Task: estimate the PBE0@PBE result for a sheet of Zn2NCl.
Answer: calculated minimum direct band gap 2.415 eV

Q: What does r2SCAN meta-GGA give for SnGeSi₁₀ [Cm, monoclinic] ((100)-plane biaxial strain: -3%) (remark: doubtful)?
A: The electron effective mass is 0.33 m0.

Q: What does DFT-LDA give for La₃Sn [Pm3̄m, cubic] (remark: doubtful)?
A: The mean Fermi velocity ⟨v_F⟩ is 3.197 10⁵ m/s.

Q: What does DFT (PBE) give for Si₄C [C2/m, monoclinic] (at a pressure of 3 GPa)?
A: The D(E) averaged from about 0.2 eV below to about 0.2 eV above E_F is 0.079 states/eV per atom.

Q: What does PET-OMat-S (machine-learned potential) give for YSc₄InN₆ [Cm, monoclinic] (+1.2% shear deformation between [010] and [001])?
A: The strain energy E_s is 0.698 meV/atom and the τ is 1.501 GPa.

Task: estimate the r²SCAN+rVV10 result for Al₃B₄N₇ [Cm, monoclinic] (at a pressure of 6 GPa).
Answer: electron effective mass 0.55 m0

Task: estimate the rVV10 result for Sn₅C₄Ge [P3m1, trigonal] (remark: doubtful).
Answer: D(E) averaged from about 0.2 eV below to about 0.2 eV above E_F 0.247 states/eV per atom

Q: What does Tersoff (force field) give for SiGe [Cc]?
A: The average volume per atom is 21.3 Å^3/atom.

Q: What does r2SCAN meta-GGA give for HfZr₃O₈ [Amm2, orthorhombic] (+1% biaxial (010) strain at constant perpendicular cell length)?
A: The calculated band gap is 4.66 eV.

Task: estimate the DFT (PBEsol) result for MnFePtCo₅ [Pmmm, orthorhombic] (-3.6% [001] uniaxial strain).
Answer: average volume per atom 11.1 Å^3/atom

Q: What does r2SCAN meta-GGA give for Ti₂PdZn [P4/mmm, tetragonal] ((001)-plane biaxial strain: -1%)?
A: The calculated band gap is 0.00 eV.

Q: What does DFT (PBEsol) give for zirconium(III) nitride [P6₃/mmc, hexagonal] (lattice fixed to that of NbN) (remark: without LO-TO splitting)?
A: The top zone-centre optical mode is 699 cm^-1.

Q: What does r2SCAN meta-GGA give for Hg₆S₂Se₃Te [P3m1, trigonal] ((0001)-plane biaxial strain: +1%)?
A: The average volume per atom is 29.6 Å^3/atom.

Q: What does DFT (PBEsol) give for TaNb₂N₃ [Amm2, orthorhombic]?
A: The a-axis lattice constant is 2.862 angstrom, the lattice parameter b is 2.931 angstrom, the lattice parameter c is 15.23 angstrom, the ρ is 10.62 g/cc, the mean nearest-neighbour (NN) spacing is 2.210 angstrom and the minimum first-shell distance around N is 2.201 angstrom.

Task: estimate the DFT (PBE) result for SrCd₂P₂ [P3̄m1, trigonal].
Answer: ρ 5.113 g/cc, mean nearest-neighbour (NN) spacing 2.753 angstrom, a-axis lattice constant 4.380 angstrom, lattice parameter c 7.319 angstrom and average distance from the P site to its 7 nearest neighbors 2.882 angstrom
Experiment gives SrCd2P2 (P-3m1) a = 4.338 Å (powder, Guinier X-ray diffraction).

Q: What does vdW-DF give for AgO2 [Cmcm]?
A: The D(E) averaged from about 0.2 eV below to about 0.2 eV above E_F is 0.808 states/eV per atom.

Task: estimate the PET-OMat-S+D3(BJ) (machine-learned potential) result for In5ScN6 [P31m].
Answer: arithmetic mean of the Voigt and Reuss shear moduli 53.61 GPa, VRH-averaged elastic modulus E 141.3 GPa, c11 206.8 GPa, c12 102.5 GPa, c13 86.17 GPa and c33 200.1 GPa

Task: estimate the DFT (PBEsol) result for ScRuFe₂O₆ [R3, rhombohedral] (+1.5% shear deformation between [0001] and [112̄0]).
Answer: mean nearest-neighbour (NN) spacing 1.948 angstrom, minimum first-shell distance around O 1.897 angstrom and longest O–X distance (X = first-shell neighbor) 2.184 angstrom

Q: What does PET-OMAD-S (machine-learned potential) give for Ta₅MoN₆ [Pmm2, orthorhombic]?
A: The arithmetic mean of the Voigt and Reuss shear moduli is 197.0 GPa, the VRH-averaged elastic modulus E is 490.9 GPa, the Poisson's ratio ν_H in the Hill approximation is 0.246, the longitudinal acoustic velocity (polycrystalline average) is 6.401 km/s, the polycrystalline transverse sound velocity is 3.713 km/s and the Debye temperature derived from elastic moduli is 560.1 K.

Task: estimate the PET-MAD-S 1.6 (machine-learned potential) result for hexagonal diamond Si [P63/mmc].
Answer: bulk modulus 87 GPa
Experimentally, Si (cubic diamond, Fd-3m) has a bulk modulus of 98 GPa (298 K).

Q: What does r2SCAN meta-GGA give for Ti₃Mo₅N₈ [Pmm2, orthorhombic]?
A: The calculated band gap is 0.00 eV.

Q: What does DFT (PBE) give for CoCuSn₂ [P6̄m2, hexagonal]?
A: The average volume per atom is 18.2 Å^3/atom.

Q: What does DFT-LDA give for LiBiO3 [R3c] (on the lattice of LiNbO3)?
A: The frequency of the lowest Γ-point optical mode (negative values denote imaginary frequencies) is 153.7 cm^-1.

Task: estimate the PBE+D3(BJ) result for LiTi₃S₆ [P3̄m1, trigonal].
Answer: average volume per atom 16.8 Å^3/atom

Task: estimate the PET-OMAD-S (machine-learned potential) result for a sheet of Sb2Se2Te (+4.5% biaxial strain in its plane) (remark: without LO-TO splitting).
Answer: top zone-centre optical mode 174 cm^-1

Task: estimate the DFT-LDA result for Fe₂CoNiB₂ [Fmm2, orthorhombic] ((001)-plane biaxial strain: +1.5%).
Answer: average volume per atom 8.4 Å^3/atom

Task: estimate the SCAN result for Ag₂CuSn [P2₁/m, monoclinic] ((010)-plane biaxial strain: -0.75%).
Answer: D(E) averaged from about 0.2 eV below to about 0.2 eV above E_F 0.243 states/eV per atom

Task: estimate the MACE-MPA-0 (machine-learned potential) result for Sr₂HfSnO₆ [C2/m, monoclinic] (at a pressure of 3 GPa).
Answer: average volume per atom 13.5 Å^3/atom

Q: What does MACE-MPA-0 (machine-learned potential) give for lutetium scandium oxide [C2/m, monoclinic]?
A: The average volume per atom is 13.2 Å^3/atom.

Q: What does r²SCAN+rVV10 give for indium metal [I4/mmm, tetragonal]?
A: The average volume per atom is 25.8 Å^3/atom.
Experiment gives In (I4/mmm) a volume of 26.02 Å³/atom (diffraction).

Q: What does r2SCAN meta-GGA give for Zr₂CN [P3m1, trigonal]?
A: The D(E) averaged from about 0.4 eV below to about 0.4 eV above E_F is 0.238 states/eV per atom and the E − E(P3̄m1 ordering) is -19.17 meV/atom.

Task: estimate the DFT (PBEsol) result for La₂AgCuSb₄ [P4̄m2, tetragonal].
Answer: D(E) averaged from about 0.2 eV below to about 0.2 eV above E_F 0.318 states/eV per atom